{"formula": "anti-CdI2-type Ti2O", "sg": "P-3m1", "xc": "DFT (PBE)", "remark": "doubtful: it includes the strain energy of another functional's geometry", "E_form [eV atom⁻¹]": -1.80}
{"formula": "Mo3PtSSe4Te3", "sg": "Pm", "xc": "DFT-LDA", "remark": "doubtful: it includes the strain energy of another functional's geometry", "E_form [eV atom⁻¹]": -0.43}
{"formula": "TiMo3N2", "sg": "Imm2", "xc": "PW91", "remark": "doubtful: it includes the strain energy of another functional's geometry", "E_form [eV atom⁻¹]": -0.74}
{"formula": "orthorhombic magnesium germanium nitride", "xc": "DFT (PBEsol)", "E_form [eV atom⁻¹]": -0.67}
{"formula": "Si8GeC5Sn2", "sg": "P3m1", "xc": "r2SCAN meta-GGA", "E_form [eV atom⁻¹]": 0.62}
{"formula": "ordered Mg0.5Zn0.5O", "sg": "R3m, rhombohedral", "xc": "MACE-MPA-0 (machine-learned potential)", "E_form [eV atom⁻¹]": -2.16}
{"formula": "β-gallium(II) selenide", "sg": "P63/mmc, hexagonal", "expt.": "GaSe (P-6m2): formation enthalpy -159 kJ/mol (298 K)", "xc": "r2SCAN meta-GGA", "remark": "doubtful: it includes the strain energy of another functional's geometry", "E_form [eV atom⁻¹]": -0.69}
{"formula": "SrAg2AlSb", "sg": "I4mm, tetragonal", "xc": "DFT-LDA", "E_form [eV atom⁻¹]": -0.44}
{"formula": "YSc3Al2N6", "sg": "C2, monoclinic", "xc": "DFT (PBE)", "E_form [eV atom⁻¹]": -1.47}
{"formula": "NbWSe4", "sg": "Cm", "case": "sheet, 1 layer", "xc": "rev-vdW-DF2", "remark": "doubtful: it includes the strain energy of another functional's geometry", "E_form [eV atom⁻¹]": -0.60}
{"formula": "Ni2CuIn", "sg": "P-6m2", "xc": "DFT-LDA", "remark": "doubtful: it includes the strain energy of another functional's geometry", "E_form [eV atom⁻¹]": 0.10}
{"formula": "InGaBN3", "sg": "P63/m, hexagonal", "xc": "DFT-LDA", "remark": "doubtful: it includes the strain energy of another functional's geometry", "E_form [eV atom⁻¹]": -0.37}